- TiSn2Pt2Se10 in C2/m, No. 12, at 6 gigapascals: rev-vdW-DF2 cell volume per atom 20.9 Å³ per atom
- LiVIrAl in F-43m, No. 216: PET-OMat-S+D3(BJ) (machine-learned potential) cell volume per atom 12.9 Å³ per atom
- Y3ScO6 in R-3, No. 148, at 8 gigapascals: PET-OMat-S (machine-learned potential) cell volume per atom 13.6 Å³ per atom
- RuSn2 in I4/mcm, No. 140: r2SCAN+SOC cell volume per atom 19.6 Å³ per atom [expt.: volume = 19.37 Å³/atom (diffraction)]
- Ti2Cr2AlC3 MAX phase: MACE-MPA-0 (machine-learned potential) cell volume per atom 10.6 Å³ per atom
- TlLiHgTe2 in I-4m2, No. 119: LC-ωPBE cell volume per atom 29.4 Å³ per atom
- MgSnSe2 in P4/mmm, No. 123: WC cell volume per atom 24.4 Å³ per atom
- WReTe4 in Pmmn: rev-vdW-DF2 cell volume per atom 25.8 Å³ per atom